First-principles data

Rb4OBr2 (I4/mmm), (100) surface, 10.8 Å film / HSE06 / theoretical lowest direct band-gap energy E_dir: 1.785 eV
Ca3SnSe4 (110) (P4/mmm), 14.7 Å film / HSE03 / theoretical lowest direct band-gap energy E_dir: 1.003 eV
Pt2S3Se (Cm), freestanding sheet, 1 layer / WC / theoretical lowest direct band-gap energy E_dir: 1.762 eV
Mg2BN2Br (010) (C2/c), 9.9 Å film / TASK / theoretical lowest direct band-gap energy E_dir: 4.391 eV
BeZn2SSe2 (100) (Imm2), 3.8 Å film / PBEsol / theoretical lowest direct band-gap energy E_dir: 2.782 eV
Ca3Ag2F8 (P2/m) / vdW-DF3-opt1 / theoretical lowest direct band-gap energy E_dir: 2.418 eV
Sc6TeO12 (11-20) (R-3), 9.2 Å film / r2SCAN / theoretical lowest direct band-gap energy E_dir: 3.794 eV
Cd3HgZnS5 (R3m) / HSE06 / theoretical lowest direct band-gap energy E_dir: 1.557 eV
Ba2AuP, thin (110)-oriented layer, about 8 Å thick (on the ordered crystal's own axes), with Sb for the outermost P / HSE06 / theoretical lowest direct band-gap energy E_dir: 0.459 eV
HfSe2 (R-3m), freestanding sheet, 4 layers / SCAN / theoretical lowest direct band-gap energy E_dir: 1.725 eV [experiment: bulk HfSe2 (1T, P-3m1): smallest direct gap = 2.02 eV (reflectivity)]
LiYPo2 (R-3m) / HSE06 / theoretical lowest direct band-gap energy E_dir: 2.532 eV / mh* (harmonic average over directions): 0.267 m0
InSe2 (C2/m) / HSE03 / theoretical lowest direct band-gap energy E_dir: 1.153 eV
Li2HfCl6 (R-3), freestanding sheet, 3 layers / HISS / theoretical lowest direct band-gap energy E_dir: 6.436 eV
Sn5SSe4 (100) (C2/m), 6.0 Å film / HSE12 / theoretical lowest direct band-gap energy E_dir: 1.403 eV
ScAgTe2O8 (010) (Cmmm), 10.7 Å film / HSEsol / theoretical lowest direct band-gap energy E_dir: 1.051 eV
Ag2HgSiSe4 (I-42m) / HISS / theoretical lowest direct band-gap energy E_dir: 1.373 eV